Within PBEsol+D3, a free-standing 2D crystal of ZnGeBr₆ (R3, No. 146) (1-layer-thick film) is found to have an enthalpy of formation of -0.82 eV per atom.
L11 NiCu (R-3m) was studied in PBEsol (remark: doubtful), where its density of states N(E) averaged over approximately E_F ± 0.2 eV equals 0.839 states/eV per atom, its spin polarisation near the Fermi level equals -23.67 % and its largest atomic spin magnetic moment equals 0.183 Bohr magnetons.
The (112̄0) face of GaAlO₃ (R3̄, No. 148) (thickness t = 9.9 Å) was studied in PBE, where its calculated min. direct gap equals 2.234 eV. Experiment gives GaAlO3 (alloy, R-3c) a band gap of 6.45 eV (film, XPS energy-loss onset).
The (100) surface of In3PAsSb (Imm2) (8.9 Å film) was studied in r2SCAN, where its VBM depth below vacuum equals 4.91 eV.
Within SevenNet-l3i5 (machine-learned potential), Fᵢ (q = 0) in HfTiSi₂O₈ (Cmmm, No. 65) (pure-element reservoirs, 24-atom supercell) is found to have a defect formation enthalpy ΔH_f of 0.49 eV.
Within r2SCAN+rVV10, a free-standing 2D crystal of In₃Ga₃Se₄Te₂ (remark: doubtful) is found to have an electron affinity χ of 3.94 eV.
V_Se (q = 0) (6-fold site) in a sheet of Sc₂Se₂Te (pure-element reservoirs, 35-atom supercell) was studied in SevenNet-0+D3(BJ) (machine-learned potential), where its defect formation enthalpy ΔH_f equals 4.11 eV.
Within PBEsol, the (010) face of AuCuSb (Pmm2, No. 25) (thickness t = 10.5 Å) is found to have an average nearest-neighbour interatomic distance of 2.642 Å, a film thickness (nucleus to nucleus) of 8.443 Å and a separation of the closest pair of atoms of 2.576 Å.
The (112̄0) face of RuNiGe₄ (R3̄m, No. 166) (thickness t = 8.1 Å) was studied in r2SCAN, where its workfunction equals 4.62 eV.
In_Ga (q = 0) in In₂GaAlN₄ (P3m1, No. 156) (pure-element reservoirs, 32-atom supercell) was studied in PBEsol (remark: doubtful: it includes the strain energy of another functional's geometry), where its defect formation enthalpy ΔH_f equals 1.09 eV.
Within SevenNet-0 (machine-learned potential), Al₅GaP₃As₃ (P31m, No. 157) is found to have a Hill shear modulus of 33.64 GPa, an E_Hill of 88.19 GPa, a highest phonon frequency at q = 0 for the cell used in the calculation of 378.4 cm-1, a formation energy referenced to the P3m1 phases of Ga₂PAs and Al₂PAs of -0.925 meV per atom, a VRH Poisson's ratio of 0.310 and an empirically estimated Vickers hardness of 5.080 GPa.
Hf2MnCo (P4/mmm) was studied in PBEsol, where its mean atomic volume equals 14.9 Å³ per atom.
Within r2SCAN, B substituting for C (site 3 of 3) in Hf4TiC5 (R-3m) (20% B) is found to have an a of 3.257 Å, a c of 40.21 Å, an average nearest-neighbor distance at the 6-coordinate dopant site of 2.360 Å and a relative change in volume per atom of 2.300 %.
Within PET-OMat-S+D3(BJ) (machine-learned potential), ScTaS₆ (Pm, No. 6) is found to have a mean atomic volume of 18.8 Å³ per atom.
Within r2SCAN, Sc₆VTe₂ (P6̄2m, No. 189) is found to have a mean atomic volume of 22.8 Å³ per atom.
Within PET-OMAD-S (machine-learned potential), 2H-germanium is found to have a mean atomic volume of 22.8 Å³ per atom. Experimentally, Ge (Fd-3m) has a volume of 22.64 Å³/atom (298 K, diffraction).
CdSnIBr3 (Cm) was studied in rev-vdW-DF2, where its mean atomic volume equals 33.3 Å³ per atom.
Within MS2, ZrSeTe (P6̄m2, No. 187) (remark: doubtful: the average over energy may be far from the value at the Fermi level itself, and can even change the other way) is found to have a density of states N(E) averaged over approximately E_F ± 0.4 eV of 0.469 states/eV per atom.
Sn₂SSe (R3̄m, No. 166) was studied in PBEsol, where its a equals 4.136 Å and its c equals 20.24 Å.
Within LDA, the (111) face of fluorite-type nickel disilicide (thickness t = 18.7 Å) is found to have a workfunction of 4.73 eV. Experimentally, NiSi2 (Fm-3m) has a work function of 5.03 eV.
WMoS₃Se (P3m1, No. 156) was studied in RPBE, where its calculated largest spacing between adjacent energy levels near the Fermi level equals 0.645 eV and its calculated electronic gap between occupied and empty levels equals 0.645 eV.
Within PBEsol, a free-standing 2D crystal of InGa₅Se₆ is found to have a mean 2D Young's modulus of 66.93 N/m.
Within rev-vdW-DF2, a free-standing 2D crystal of FeNiCl₄ (C2/m, No. 12) (1-layer-thick film) is found to have a net magnetization of 1.00 μB per atom.
Within PBEsol, the (010) face of Ba₂Bi₃ (Immm, No. 71) (thickness t = 7.8 Å) is found to have an average nearest-neighbour interatomic distance of 3.288 Å, a film thickness (nucleus to nucleus) of 6.890 Å and a separation of the closest pair of atoms of 3.004 Å.